Calculated properties

CaNbVO6 in #8, strained +4.5% in shear between [010] and [100] / HSE06 hybrid DFT / onset energy of strong light absorption (abs. coeff. 10/μm): 4.188 eV / R at 589 nm: 13.74 % / refractive index at 589 nm: 2.178 / k (589 nm): 0.000 / refractive index at 193 nm: 2.625 / k (193 nm): 0.791
rhombohedral S in R-3, -0.75% biaxial strain in the (11-20) plane / HSE06+D3 / onset energy of strong light absorption (abs. coeff. 10/μm): 4.335 eV / R at 589 nm: 13.99 % / refractive index at 589 nm: 2.195 / k (589 nm): 0.000 / refractive index at 193 nm: 2.040 / k (193 nm): 0.920; vs measured: unstrained S (Fddd): refractive index = 2.038 (native sulphur)
trirutile Ta2VO6, biaxial ε∥ = +2%, (001) plane / r2SCAN meta-GGA (remark: not the ground state) / onset energy of strong light absorption (abs. coeff. 10/μm): 1.297 eV / R at 589 nm: 16.62 % / refractive index at 589 nm: 1.928 / k (589 nm): 0.823 / refractive index at 193 nm: 2.175 / k (193 nm): 1.236
SnS2O8 in C2/m / DD-PBE0 / onset energy of strong light absorption (abs. coeff. 10/μm): 7.657 eV / R at 589 nm: 5.274 % / refractive index at 589 nm: 1.596 / k (589 nm): 0.000 / refractive index at 193 nm: 1.740 / k (193 nm): 0.000
Sr4Zr3O10 in #139 / HSE06 hybrid DFT / onset energy of strong light absorption (abs. coeff. 10/μm): 5.814 eV / R at 589 nm: 10.55 % / refractive index at 589 nm: 1.962 / k (589 nm): 0.000 / refractive index at 193 nm: 2.594 / k (193 nm): 0.427
PtGe2O4 in #14 / mTASK / onset energy of strong light absorption (abs. coeff. 10/μm): 3.005 eV / R at 589 nm: 18.64 % / refractive index at 589 nm: 2.501 / k (589 nm): 0.200 / refractive index at 193 nm: 2.288 / k (193 nm): 0.969
Hf4ZrTiN4O6 in #8 / DFT (PBEsol) / onset energy of strong light absorption (abs. coeff. 10/μm): 2.611 eV / R at 589 nm: 22.35 % / refractive index at 589 nm: 2.793 / k (589 nm): 0.000 / refractive index at 193 nm: 2.338 / k (193 nm): 1.393
Bi6O8Te in #148 / GW (G0W0 from HSE06) / onset energy of strong light absorption (abs. coeff. 10/μm): 3.354 eV / R at 589 nm: 19.59 % / refractive index at 589 nm: 2.588 / k (589 nm): 0.000 / refractive index at 193 nm: 1.999 / k (193 nm): 1.500
Mg2HfO4 in #12 / TPSS / onset energy of strong light absorption (abs. coeff. 10/μm): 5.259 eV / R at 589 nm: 9.429 % / refractive index at 589 nm: 1.886 / k (589 nm): 0.000 / refractive index at 193 nm: 2.482 / k (193 nm): 1.029
Rb2InBiCl6 in #225 / GW (G0W0 from r2SCAN) / onset energy of strong light absorption (abs. coeff. 10/μm): 3.016 eV / R at 589 nm: 13.84 % / refractive index at 589 nm: 2.184 / k (589 nm): 0.000 / refractive index at 193 nm: 1.770 / k (193 nm): 0.502
cubic double perovskite Sr2AlTaO6 / mBJ / onset energy of strong light absorption (abs. coeff. 10/μm): 5.625 eV / R at 589 nm: 10.45 % / refractive index at 589 nm: 1.956 / k (589 nm): 0.000 / refractive index at 193 nm: 2.174 / k (193 nm): 1.501
Hg4Se3S in #6 / MVS / onset energy of strong light absorption (abs. coeff. 10/μm): 3.045 eV / refractive index at 589 nm: 2.938 / k (589 nm): 0.032 / refractive index at 193 nm: 1.536 / k (193 nm): 1.975
2H-YCuO2 in P63/mmc / MN15-L / onset energy of strong light absorption (abs. coeff. 10/μm): 3.035 eV / R at 589 nm: 16.21 % / refractive index at 589 nm: 2.348 / k (589 nm): 0.000 / refractive index at 193 nm: 2.181 / k (193 nm): 0.703
GaAlO3 in Cmc21 / rev-vdW-DF2 / onset energy of strong light absorption (abs. coeff. 10/μm): 4.316 eV / R at 589 nm: 10.92 % / refractive index at 589 nm: 1.987 / k (589 nm): 0.000 / refractive index at 193 nm: 2.192 / k (193 nm): 0.477
KInC2O6 in R-3 / HSE06 hybrid DFT / onset energy of strong light absorption (abs. coeff. 10/μm): 6.519 eV / R at 589 nm: 5.362 % / refractive index at 589 nm: 1.603 / k (589 nm): 0.000 / refractive index at 193 nm: 2.005 / k (193 nm): 0.057
SbTeBr in #156 / DD-RSH-CAM / onset energy of strong light absorption (abs. coeff. 10/μm): 1.988 eV / R at 589 nm: 38.98 % / refractive index at 589 nm: 4.236 / k (589 nm): 0.596 / refractive index at 193 nm: 0.780 / k (193 nm): 1.731
ZnGaNO in #29 / DFT (PBEsol) / onset energy of strong light absorption (abs. coeff. 10/μm): 3.096 eV / refractive index at 589 nm: 2.317 / refractive index at 193 nm: 2.310 / k (193 nm): 0.969
Pb2ZrTiO6 in P4/mmm / GW (G0W0 from r2SCAN) / onset energy of strong light absorption (abs. coeff. 10/μm): 4.216 eV / R at 589 nm: 18.99 % / refractive index at 589 nm: 2.544 / k (589 nm): 0.000 / refractive index at 193 nm: 2.405 / k (193 nm): 1.837; vs measured: PbZr0.5Ti0.5O3 (alloy, P4mm): refractive index = 2.54 (film, ellipsometry at 633 nm)
Cd5MgSSe5 in #156 / DFT (PBEsol) / onset energy of strong light absorption (abs. coeff. 10/μm): 2.551 eV / R at 589 nm: 23.10 % / refractive index at 589 nm: 2.801 / k (589 nm): 0.351 / refractive index at 193 nm: 1.977 / k (193 nm): 2.072
SnSi5N8 in #6, strained +4.5% in shear between [010] and [001] / DFT (PBEsol) / onset energy of strong light absorption (abs. coeff. 10/μm): 4.243 eV / R at 589 nm: 15.00 % / refractive index at 589 nm: 2.264 / k (589 nm): 0.000 / refractive index at 193 nm: 2.749 / k (193 nm): 0.774
NaCuIn2Se4 in #5 / DFT (PBEsol) / onset energy of strong light absorption (abs. coeff. 10/μm): 1.557 eV / R at 589 nm: 30.19 % / refractive index at 589 nm: 2.784 / k (589 nm): 1.277 / refractive index at 193 nm: 1.784 / k (193 nm): 1.830
BaAgPSe4 in #82, in the BaAgPS4 lattice / MGGAC / onset energy of strong light absorption (abs. coeff. 10/μm): 2.681 eV / R at 589 nm: 19.46 % / refractive index at 589 nm: 2.575 / k (589 nm): 0.094 / refractive index at 193 nm: 2.048 / k (193 nm): 1.285
LaAlSe2 in Cm / SCAN+rVV10 / onset energy of strong light absorption (abs. coeff. 10/μm): 1.437 eV / R at 589 nm: 43.01 % / refractive index at 589 nm: 3.970 / k (589 nm): 1.779 / refractive index at 193 nm: 1.937 / k (193 nm): 2.236
InGa3PSb3 in #38, biaxial ε∥ = -1.5%, (100) plane / PBE0 / onset energy of strong light absorption (abs. coeff. 10/μm): 2.579 eV / R at 589 nm: 33.04 % / refractive index at 589 nm: 3.693 / refractive index at 193 nm: 1.662 / k (193 nm): 2.925